Computed values

formula  symmetry  system  method  remark  top optical phonon [cm-1]  measured
ordered Al0.75In0.25P  P-43m  +1% biaxial strain in the (001) plane, other dimensions held  GFN1-xTB (tight binding)  without LO-TO splitting  346  -
Cr2MoO9  Cmmm  -  PET-OMAD-S (machine-learned potential)  without LO-TO splitting  828  -
MoSnS2Se2  P-6m2  -  LDA  without LO-TO splitting  363  -
MoNbN2  R-3m  -  GGA-PBE  without LO-TO splitting  523  -
TaAl  Cmmm  -  GGA-PBEsol  without LO-TO splitting  308  -
wurtzite zinc telluride  P63mc  -3% uniaxial strain along [0001], other dimensions held  GGA-PBE  without LO-TO splitting  185  unstrained ZnTe (zinc blende, F-43m): highest zone-centre phonon 177 cm⁻¹ (single crystal, 300 K, off-resonance Raman)
VTaSe5  Cmmm  -  PET-MAD-S 1.6 (machine-learned potential)  without LO-TO splitting  316  -
SnZrBa2O6  P4/mmm  -  SevenNet-0 (machine-learned potential)  without LO-TO splitting  708  -
AlGa2BAs4  P3m1  -  PET-OMAD-S (machine-learned potential)  without LO-TO splitting  596  -
Sc2Se2Te  R-3m  -  LDA  without LO-TO splitting  276  -
SrMg2As2  P-3m1  -  GGA-PBE  without LO-TO splitting  262  -
wurtzite GaN  P63mc  -2% biaxial strain in the (0001) plane  GFN1-xTB (tight binding)  without LO-TO splitting  469  unstrained GaN (P63mc): highest zone-centre phonon 692 cm⁻¹ (300 K, inelastic x-ray scattering)